First-principles data

V3Sb2 (space group R-3m) by PET-MAD-S 1.6 (machine-learned potential) => atomic volume 17.8 A^3/atom
WS2 (space group P63/mmc) by SevenNet-0+D3(BJ) (machine-learned potential) => atomic volume 17.4 A^3/atom; vs observed: volume 17.68 Å³/atom (diffraction)
Al2 As1 Bi2 In2 P1 (space group Cmm2) by PBEsol => atomic volume 29.0 A^3/atom
Ag1 Co1 O2 (space group R-3m) by r2SCAN => atomic volume 10.9 A^3/atom
monoclinic GaTe (space group C2/m) by PBE+D3(BJ) => atomic volume 29.5 A^3/atom; vs observed: volume 29.94 Å³/atom (diffraction)
Ge1 O2 (space group P43212) by MACE-MPA-0 (machine-learned potential) => atomic volume 16.1 A^3/atom; vs observed: Ge1 O2 (P42/mnm): volume 9.21 Å³/atom (diffraction)
Ca1 O3 Ru1 (space group I4/mcm) by PBEsol => atomic volume 11.3 A^3/atom; vs observed: Ca1 O3 Ru1 (Pnma): volume 11.29 Å³/atom (diffraction)
TiAl (space group Amm2) by MACE-MPA-0 (machine-learned potential) => atomic volume 16.4 A^3/atom